crystal & symmetry & theory & remark & result & measured \\
\hline
Cs5P5Se12 & P-4 & rVV10 & - & a-axis lattice constant 13.905 Å; unit cell dimension c 7.567 Å & a = 13.968, c = 7.546 Å (292 K, diffraction) \\
cubic lead difluoride & - & r2SCAN+rVV10 & - & a-axis lattice constant 5.892 Å & a = 5.94 Å \\
HoN (holmium mononitride) & Fm-3m & HSEsol & - & a-axis lattice constant 4.813 Å & a = 4.87 Å (powder) \\
perovskite potassium cobalt trifluoride & Pm-3m & rVV10 & - & a-axis lattice constant 4.089 Å & a = 4.08 Å (perovskite, cubic perovskite cell) \\
monoclinic thallium gallium diselenide & - & LAK & - & a-axis lattice constant 11.062 Å; lattice constant b 11.037 Å; unit cell dimension c 16.192 Å; unit-cell angle β 100.12 deg & a = 10.772, b = 10.771, c = 15.636 Å (monoclinic layered, literature crystal structure, on the paper's own axes) \\
pyrophanite (MnTiO3) & R-3 & SCAN & - & a-axis lattice constant 5.106 Å; unit cell dimension c 14.181 Å & a = 5.155, c = 14.18 Å (pyrophanite, ilmenite type, 298 K, X-ray diffraction) \\
Sb5O7I & P21/c & GGA-PBEsol & it relaxed far from the starting structure & a-axis lattice constant 6.728 Å; lattice constant b 12.604 Å; unit-cell angle β 121.26 deg & - \\
rhombohedral antimony tritelluride & - & OFR2 & - & a-axis lattice constant 4.264 Å; unit cell dimension c 31.374 Å & a = 4.271, c = 30.476 Å (tetradymite-type) \\
gamma-Ag2WO4 & Fd-3m & B3LYP & - & a-axis lattice constant 9.552 Å & a = 9.35 Å (powder) \\
CsTmZnTe₃ & Cmcm & PBE+D3 & - & a-axis lattice constant 4.324 Å; lattice constant b 16.725 Å; unit cell dimension c 11.442 Å & a = 4.347, b = 16.712, c = 11.516 Å (153 K, diffraction, on the paper's own axes) \\
wolframite-type MgWO4 & P2/c & optB86b-vdW & - & a-axis lattice constant 4.700 Å; lattice constant b 5.707 Å; unit cell dimension c 4.945 Å; unit-cell angle β 90.52 deg & a = 4.689, b = 5.675, c = 4.929 Å (on the paper's own axes) \\
UB2 & P6/mmm & r2SCAN+rVV10 & - & a-axis lattice constant 3.078 Å; unit cell dimension c 4.044 Å & a = 3.133, c = 3.987 Å (AlB2 type) \\